DFT results

r²SCAN+SOC run on tetragonal intermetallic Ba2CaMg3 in P4/mmm, tetragonal, Hf(Ca), 1/4 substitution finished: substitution energy = 1.43 eV
BEEF-vdW run on Ta4Nb4CN3 in P3m1, neutral N vacancy (site 1 of 3), 48-atom cell finished: density of states within about 0.4 eV of the Fermi level = 0.487 states/eV per atom
DFT-r2SCAN run on thortveitite (scandium pyrosilicate) in C2/m, monoclinic finished: lattice constant a = 6.523 Å, lattice constant b = 8.519 Å, lattice constant c = 4.694 Å, β of the conventional cell = 102.7 ° [expt.: a = 6.503, b = 8.498, c = 4.682 Å (structure refinement, on the paper's own axes)]
evGW@r²SCAN run on rhombohedral manganese tungsten oxide (Mn3WO6) in R3, rhombohedral, neutral V(Mn) (site 2 of 3), 40-atom host supercell finished: calculated widest gap near the Fermi level = 4.144 eV, calculated gap between filled and empty levels = 4.144 eV
DFT-r2SCAN run on orthorhombic intermetallic Ti3Nb3Ir2 in Pmm2, orthorhombic, neutral V(Ti) (site 2 of 2), 32-atom host supercell finished: mean outward shift of the defect site's first shell of neighbours = -0.020 Å, largest shift of a host atom = 0.322 Å
DFT-HSE06 run on monoclinic Au2Cu2Al3InTe8 in C2, monoclinic (remark: doubtful: it includes the strain energy of another functional's geometry) finished: energy of mixing from AuCuIn2Te4 and AuCuAl2Te4 in the I-4 structure = 4.486 meV/atom
DFT-r2SCAN run on rhombohedral intermetallic AgCuZn2 in R-3m, rhombohedral, (11-20) surface plane, film 4.1 angstroms in thickness (remark: doubtful) finished: density of states within about 0.2 eV of the Fermi level = 0.381 states/eV per atom
OFR2 run on tetragonal indium bismuth telluride (In4BiTe2) in I41/amd, tetragonal, P(Te), 1/8 substitution finished: calculated gap between filled and empty levels = 0.000 eV
DFT-HSE06 run on tetragonal HfZrCN in I-4m2, tetragonal, (100) surface plane, film 11.5 angstroms in thickness finished: calculated band gap = 0.00 eV
TM run on BaPdIn in P213 (remark: doubtful: it includes the strain energy of another functional's geometry) finished: formation energy = -0.47 eV/atom
r²SCAN-L run on Hf6Rh8NiPt in I4/mmm finished: density of states within about 0.4 eV of the Fermi level = 0.518 states/eV per atom
PET-OMat-S (machine-learned potential) run on PdNi4 in I4/mmm, (110) surface, 9.0 Å film finished: surface energy = 2.02 J/m2
HSEsol run on cubic intermetallic TiV2Mo in Fm-3m, cubic, (110) surface plane, film 6.5 angstroms in thickness finished: calculated band gap = 0.00 eV
DFT-r2SCAN run on trigonal Y3PS2 in P-3m1, trigonal, neutral P(i), 24-atom host supercell finished: largest shift of a host atom = 2.282 Å
DFT-r2SCAN run on CaRhZn in C2/m, Ga substituting for Zn, 1 in 12 finished: lattice constant a = 9.153 Å, lattice constant b = 5.282 Å, lattice constant c = 5.676 Å, mean distance from the doped site to its 6 nearest neighbours = 2.625 Å, change in volume per atom = 0.138 %
DFT-PBEsol run on tetragonal intermetallic MoNi2Zn in P4/mmm, tetragonal, (110) surface plane, film 9.3 angstroms in thickness finished: surface energy = 2.51 J/m2
r²SCAN+D3(BJ)-ATM+SOC run on rhombohedral La2TeH4 in R-3m, rhombohedral, neutral V(La), 49-atom supercell, elemental reference states (remark: doubtful: it includes the strain energy of another functional's geometry) finished: formation energy = 9.17 eV
DFT-PBEsol run on tetragonal AgCuZnSiTe4 in I-4, tetragonal, Ga(Si), 1/4 substitution finished: substitution energy = -0.72 eV
vdW-DF3-opt1 run on tetragonal Cu2InBi2Se2O4 in I4/mmm, tetragonal, Sn(In), 1/4 substitution (remark: doubtful: it includes the strain energy of another functional's geometry) finished: substitution energy = 0.17 eV
PET-MAD-S 1.6 (machine-learned potential) run on triclinic NiSe5SF2 in P1, triclinic (remark: doubtful: it includes the strain energy of another functional's geometry) finished: energy of mixing from NiS6F2 and NiSe6F2 in the P-1 structure = 9.049 meV/atom
SevenNet-0 (machine-learned potential) run on cubic intermetallic V3Ni in Pm-3n, cubic, Bi(Ni), 1/8 substitution finished: substitution energy = 2.85 eV
DFT (LDA) run on ZrNi2Si2 in I4/mmm, Sn substituting for Ni, 1 in 10 (remark: doubtful: it includes the strain energy of another functional's geometry) finished: substitution energy = 3.28 eV
DFT-r2SCAN run on tetragonal intermetallic Ti3Pd5 in P4/mmm, tetragonal, Cd(Ti) (next to 9 Pd and 5 Ti), doped with 8.33% cadmium finished: density of states within about 0.4 eV of the Fermi level = 0.622 states/eV per atom
DFT-r2SCAN run on antiperovskite Cr3GaN, P(N), 1/8 substitution finished: lattice constant a = 3.841 Å, mean distance from the doped site to its 6 nearest neighbours = 2.070 Å, change in volume per atom = 3.756 %